| Formula | Space group | Case | Functional | Remark | Atomic volume [A^3/atom] | experimental value |
|---|---|---|---|---|---|---|
| Mn2CrTe6 | #12 | - | r²SCAN+rVV10 | - | 26.4 | - |
| C7H6N4O | #2 | - | r²SCAN+D4 | - | 10.3 | - |
| Hf5Mn4Cu | #123 | -2.4% strain applied along the [110] axis | MACE-MPA-0 (machine-learned potential) | - | 16.0 | - |
| V2Si | #139 | - | r2SCAN meta-GGA | - | 12.9 | - |
| Mg4Nb2O9 | #150 | ordered P321 structure with 50% unlike-atom pairs | r2SCAN meta-GGA | - | 11.1 | Mg4Nb2O9 (P-3c1): volume 10.79 Å³/atom (diffraction) |
| Ag15P4S16Cl3 | I-43d | -3% biaxial strain in the (110) plane | PET-OMAD-S (machine-learned potential) | doubtful: the cells may differ in a second way, such as a distortion that only some of them made, so their differences needn't come from the stated change | 20.3 | unstrained Ag15P4S16Cl3 (I-43d): volume 21.49 Å³/atom (diffraction) |
| MoTe2 | #187 | - | r²SCAN+rVV10 | - | 26.7 | MoTe2 (P63/mmc): volume 24.96 Å³/atom (diffraction) |
| Pd5Cu | P-62m | - | HSEsol | - | 14.1 | - |
| zircon-type LuVO4 | - | - | r2SCAN meta-GGA | - | 12.8 | volume 12.80 Å³/atom (298 K, diffraction) |
| Sc3TiAl2O9 | #164 | - | r2SCAN meta-GGA | - | 10.2 | - |
| Ti2CoCu | #139 | - | r²SCAN+rVV10 | - | 13.6 | - |
| zincblende Si0.5Ge0.5 | - | - | HSE06 hybrid DFT | - | 21.3 | - |
| In2Al5P4As3 | R3m | - | GFN1-xTB (tight binding) | - | 22.8 | - |
| K2LaYO4 | #10 | - | revTPSS | - | 17.5 | - |
| FeIr4Cd3 | #123 | - | r²SCAN-L | - | 16.1 | - |
| GeSb2Te4 | #166 | +3% (0001) biaxial strain | PET-OMat-S (machine-learned potential) | - | 30.5 | - |
| NbIrCo2 | #38 | +1% strain applied along the [010] axis | SevenNet-0 (machine-learned potential) | - | 13.3 | - |
| K2NaLaF6 | #87 | +1.5% (001) biaxial strain | DFT (PBEsol) | - | 18.1 | - |
| Pd5Ni4 | Immm | -2% uniaxial strain along [100] | MEAM (force field) | - | 13.2 | - |
| YScTi4Co2 | #6 | at 2.5 gigapascals | r2SCAN meta-GGA | - | 17.4 | - |
| KTaF6 | R-3m | - | r2SCAN meta-GGA | - | 16.6 | - |
| RbRuF6 | R-3m | - | PBEsol0 | - | 16.2 | - |
| TaTiVZrS8 | #10 | - | rev-vdW-DF2 | - | 19.5 | - |
| rocksalt AlN | - | - | r2SCAN meta-GGA | - | 8.2 | AlN (P63mc): volume 10.43 Å³/atom (diffraction) |
| SrAg2GeS3Se | #3 | - | r2SCAN meta-GGA | - | 23.4 | - |
| TaAg2Cu | #123 | - | PET-OMat-S (machine-learned potential) | - | 16.2 | - |
| Zr3Ti3Ga2 | P-6m2 | - | r²SCAN-L | - | 18.5 | - |
| Mg2Hg2Zn3CdS8 | #6 | - | PET-OMAD-S (machine-learned potential) | - | 22.1 | - |
| HfTiGe2O8 | Imm2 | +0.75% biaxial strain in the (001) plane | PET-OMat-S (machine-learned potential) | - | 10.9 | - |
| rhombohedral V2O3 | - | +3% strain applied along the [11-20] axis | r2SCAN meta-GGA | - | 10.1 | unstrained V2O3 (R-3c): volume 9.91 Å³/atom (diffraction) |
| C6I6 | P21/c | -1.5% biaxial strain in the (001) plane | r²SCAN+D3(BJ) | - | 24.9 | unstrained C6I6 (P21/c): volume 25.07 Å³/atom (100 K, diffraction) |
| orthorhombic YCrO3 | - | +1.6% strain applied along the [100] axis | DFT (PBEsol) | not the ground state | 10.8 | - |